Compound & Space group & Functional & Enthalpy of formation [eV per atom] & measured \\
\hline
nickel manganese chromium oxide (NiMn$_{2}$Cr$_{2}$O$_{8}$) & P-1, no. 2 & r2SCAN meta-GGA & -2.01 & - \\
barium calcium bromide (BaCa$_{2}$Br$_{6}$) & P2$_{1}$/c, no. 14 & r2SCAN+rVV10 & -2.34 & - \\
CuSeS & P213 & r2SCAN+rVV10 & -0.16 & - \\
NaClO$_{4}$ (sodium perchlorate) & F-43m, no. 216 & PBE0 & -0.44 & NaClO4 (Cmcm): formation enthalpy = -383.3 kJ/mol (298.15 K, evaluated thermochemical table) \\
sodium zinc gold oxide (NaZnAuO$_{2}$) & P4/nmm, no. 129 & HSE06 hybrid DFT & -0.77 & - \\
ordered CdI$_{1.6}$Br$_{0.4}$ & C2, no. 5 & DFT (PBE) & -0.66 & - \\
NaAg2F6 & P1 & HSE06 hybrid DFT & -1.45 & - \\
LiAgS & C2/m & r2SCAN+rVV10 & -0.78 & - \\
potassium nickel palladium fluoride (K$_{3}$NiPd$_{2}$F$_{9}$) & P-3m1, no. 164 & r2SCAN+U & -2.31 & - \\
TiCl$_{2}$F & P4$_{2}$/mmc, no. 131 & HSE06+D3 & -2.47 & - \\
Hf$_{3}$Se$_{2}$S$_{4}$ & P-3m1, no. 164 & r2SCAN+rVV10 & -1.71 & - \\
FeBe$_{3}$ intermetallic & Pmmn, no. 59 & DFT (PBEsol) & -0.21 & - \\
Li8Co3RuO12 & P3m1 & r2SCAN+U & -1.69 & - \\
BiFeO$_{3}$ (bismuth ferrite) & P4mm, no. 99 & r2SCAN+rVV10 & -1.53 & - \\
Be$_{5}$(P$_{2}$O$_{7}$)F$_{6}$ & C2, no. 5 & DFT (PBE) & -2.68 & - \\
Y$_{2}$Br$_{3}$ (yttrium sesquibromide) & C2/m, no. 12 & r2SCAN+D4 & -1.77 & - \\
lithium silver oxide (Li$_{2}$Ag$_{4}$O$_{3}$) & C2/m, no. 12 & DFT (PBEsol) & -0.70 & - \\
NbNiGa intermetallic & Cmcm, no. 63 & DFT (PBE) & -0.38 & - \\
MnBr$_{2}$ (manganese(II) bromide) & Pna2$_{1}$, no. 33 & r2SCAN+U+rVV10 & -1.17 & MnBr2 (P-3m1): formation enthalpy = -92 kcal/mol (298 K, from Mn(s) and liquid Br2, evaluated from literature data) \\
RuScMg$_2$O$_6$ & P-1, #2 & r2SCAN meta-GGA & -2.49 & - \\
ordered NiTe$_{0.25}$Se$_{0.75}$ & Pmm2, no. 25 & r2SCAN meta-GGA & -0.27 & - \\
BePdBr4 & No. 15 & HSE06+D3 & -0.71 & - \\
potassium copper cadmium sulfide (KCuCd$_{3}$S$_{4}$) & Cm, no. 8 & r2SCAN meta-GGA & -0.80 & - \\
strontium ruthenium oxide (Sr$_{2}$Ru$_{3}$O$_{10}$) & C2/m, no. 12 & DFT (PBE) & -1.49 & - \\
NbTeCl & P31m, no. 157 & r2SCAN+rVV10 & -0.93 & - \\
SrRuSiO5 & C2/c & r2SCAN meta-GGA & -2.45 & - \\
BaAgSeF & Cmme & HSE06 hybrid DFT & -2.18 & - \\
NaBiV2O6 & I4mm & DFT (PBEsol) & -2.05 & - \\
KF (potassium fluoride) & Fm-3m, no. 225 & HSE06 hybrid DFT & -2.79 & formation enthalpy = -567.3 kJ/mol (298 K) \\
manganese chromium oxide (MnCrO$_{3}$) & Pbcn, no. 60 & r2SCAN meta-GGA & -2.19 & - \\
Ni3Tl2S2 & R-3m & r2SCAN meta-GGA & -0.34 & - \\
lithium nickel fluoride (Li$_{4}$Ni$_{3}$F$_{12}$) & P-1, no. 2 & r2SCAN+U & -2.50 & - \\